DFT results

Crystal  Space group  Case  Method  Remark  Result  experiment
KAgO2  C2/c  +1% biaxial strain in the (001) plane  r2SCAN meta-GGA  -  lowest zone-center optical phonon frequency (negative if imaginary) 96.50 cm^-1; ε_∞ (isotropic average) 3.724; direction-averaged n(0) 1.930  -
Y₂CN₂O₂  P3̄m1, No. 164  on the lattice of Lu2CN2O2  TM  -  calculated direct band gap 3.925 eV  -
Pd₃In  Pm3̄m, No. 221  -  r2SCAN meta-GGA  -  lattice constant a 3.999 Å; calculated density 11.27 g/cm3; average nearest-neighbor distance 2.828 Å; min. Pd–1NN distance 2.828 Å; largest Pd–ligand distance in the first coordination shell 2.828 Å  -
InSeI  C2/m  -  HSE06+D3  -  average volume per atom 36.7 Å^3/atom  InSeI (I41/a): volume = 36.45 Å³/atom (diffraction)
Ba₂TiMnSe₆  P3̄m1, No. 164  +2.25% biaxial strain in the (0001) plane  r2SCAN meta-GGA  not the ground state  average volume per atom 27.0 Å^3/atom  -
SrMg₂InSn  I4mm, No. 107  -  r2SCAN meta-GGA  -  phonon-limited basal-plane resistivity at 300 K 11.74 μΩ-cm; e-ph resistivity at 300 K (I ∥ c) 30.11 μΩ-cm; e-ph coupling constant 0.206; electron mean free path λ (300 K) 19.05 nm  -
CrP₄  Immm, No. 71  -  vdW-DF-cx  -  DOS within ~0.4 eV of E_F 0.499 states/eV per atom; spin polarization near the Fermi level 3.77 %; largest atomic spin magnetic moment 1.619 μ_B  -
SiC  P4₂/mnm, No. 136  -  AFQMC  -  cohesive energy 6.383 eV atom⁻¹  SiC (β (cubic), F-43m): cohesive energy = 6.34 eV per atom